Crystal; Symmetry; System; Method; Remark; Work function [eV]; expt.
Pd2Ga2Al; -; (10-10) film, about 11 Å thick (on the ordered crystal's own axes); WC; -; 4.67; -
tetragonal Pt (110); I4/mmm; 21.3 Å film; HSE; -; 5.69; Pt (Fm-3m): work function = 5.4 eV ((110) face)
tetragonal CrRu5Si4 (101); P4/mmm; 8.5 Å film; r²SCAN; "not the ground state; doubtful"; 4.30; -
orthorhombic InAlBSb3 (010); Imm2; 8.3 Å film; GGA-PBEsol; -; 4.46; -
tetragonal Zr4CoPt (101); P4/mcc; 6.2 Å film; HSE03; -; 3.60; -
Y4PdCu2Zn; -; slab model of the (11-20) surface, about 7 Å thick ({110} on the underlying cubic axes), with Ag for the outermost Cu; r²SCAN; -; 3.44; -
tetragonal Ir8Cu (110); I4/mmm; 11.4 Å film; BLYP; -; 5.27; -
tetragonal HfNbIn (110); I4mm; 7.5 Å film; GGA-PBEsol; -; 4.45; -